DFT results

According to DFT-r2SCAN, the (112) surface of HoPdGa2 in Cmcm has an electron work function of 4.03 eV. According to r²SCAN+rVV10, the RbLa2InGeTe2(11-20) surface in P6_3/mmc has an electron work function of 3.36 eV. According to DFT-PBEsol, the HfIn(001) surface in Cmcm has an electron work function of 4.03 eV. At the DFT-r2SCAN level, the (021) surface of MoGaAl in Cmcm shows an electron work function of 4.21 eV. According to DFT-r2SCAN, the Ba2PtAu2(101) surface in Cmce has an electron work function of 2.53 eV. At the DFT-r2SCAN level, the (221) surface of HoGa3 in Pm-3m shows an electron work function of 3.83 eV. According to DFT-r2SCAN, the (011) surface of Sr5NiPd2Zn2 in Pnma (no spin) has an electron work function of 2.59 eV. At the DFT-r2SCAN level, the (10-12) surface of Sc2Ti3Ge3 in P63/mcm shows an electron work function of 3.77 eV. Experimentally, LaMnSi (P4/nmm) has a work function of 3.2 eV. According to DFT-r2SCAN, the LaMnSi(001) surface in P4/nmm has an electron work function of 2.40 eV. At the DFT-r2SCAN level, the (11-20) surface of HfV2 in P63/mmc shows an electron work function of 3.68 eV. At the DFT-r2SCAN level, the WMo2C2O2(11-20) surface in R-3m shows an electron work function of 4.69 eV. At the DFT-r2SCAN level, the LuCoC2(100) surface in Amm2 (NM calculation) shows an electron work function of 2.28 eV. Measurements on Cu3Ge (Pmmn) find a work function of 4.47 eV (epitaxial film on sapphire, average value, Kelvin probe force microscopy). According to DFT-r2SCAN, the orthorhombic Cu3Ge(201) surface has an electron work function of 4.59 eV. According to r²SCAN+rVV10, the (001) surface of La3SiTe2 in I4/mmm has an electron work function of 3.21 eV. According to DFT-r2SCAN, the (01-12) surface of Ir5Ge3 in R-3m has an electron work function of 4.95 eV. At the DFT-r2SCAN level, the Sc2Ti3Ge4(001) surface in Pnma shows an electron work function of 4.03 eV. At the r²SCAN+rVV10 level, the Ba2Sb(100) surface in I4/mmm shows an electron work function of 2.46 eV. At the DFT-r2SCAN level, the (111) surface of WCoP in Pnma (no spin) shows an electron work function of 4.58 eV. According to DFT-PBEsol, the HfZn(110) surface in Pm-3m has an electron work function of 4.31 eV. At the DFT-r2SCAN level, the ZrMnAl(101) surface in Cmcm shows an electron work function of 3.87 eV. According to DFT-r2SCAN, the (201) surface of WPt3 in Pmmn has an electron work function of 5.30 eV. At the DFT-r2SCAN level, the Fe2NiPt2Al(20-1) surface in P2/m shows an electron work function of 4.83 eV. At the DFT-r2SCAN level, the (10-10) surface of Sm3NiAl3Si2 in P-62m (no spin) shows an electron work function of 2.87 eV. According to DFT-PBEsol, the β-WB(150) surface in Cmcm has an electron work function of 4.82 eV. At the DFT-r2SCAN level, the KMoO3(010) surface in Cmcm shows an electron work function of 1.91 eV. At the DFT-r2SCAN level, the Mg5Hf13N16(001) surface in P2/m shows an electron work function of 4.42 eV. At the DFT-r2SCAN level, the Ta4Fe3(10-11) surface in P6/mmm shows an electron work function of 3.74 eV. According to DFT-r2SCAN, the LuReC2(10-13) surface in P6_3/mmc has an electron work function of 3.23 eV. At the DFT-r2SCAN level, the ThMnAs2(10-10) surface in P-3m1 shows an electron work function of 4.16 eV. According to DFT-r2SCAN, the Hf10Ge7(10-11) surface in P-31m has an electron work function of 3.70 eV. According to DFT-r2SCAN, the Os4ZnAl6Si(001) surface in P2 has an electron work function of 4.49 eV. At the r²SCAN+rVV10 level, the hexagonal RhB(10-11) surface shows an electron work function of 5.31 eV.